Calculated properties

Formula	Symmetry	System	Functional	Result	lab value
ordered MgSn0.5Ge0.5O3	R3	-	SevenNet-0 (machine-learned potential)	GH 71.61 GPa; E_VRH 185.2 GPa; elastic modulus C11 285.5 GPa; elastic modulus C12 125.3 GPa; elastic modulus C13 80.72 GPa; elastic modulus C33 220.1 GPa	-
wurtzite magnesium oxide	P63mc	+2% biaxial (10-10) strain at constant perpendicular cell length	PBE	⟨dNN⟩ 2.013 Å; distance from oxygen to the closest atom in its first coordination shell 2.013 Å; maximum first-shell O–neighbour separation r_max 2.028 Å	-
hcp cobalt	-	(0001)-plane biaxial strain: +2.4%	MEAM (force field)	cell volume per atom 11 Å^3/atom	unstrained Co (P63/mmc): volume 11.07 Å³/atom (diffraction)
Fe2CoPd	P4/mmm	-3.6% biaxial strain in the (001) plane	EAM (force field)	cell volume per atom 12 Å^3/atom	-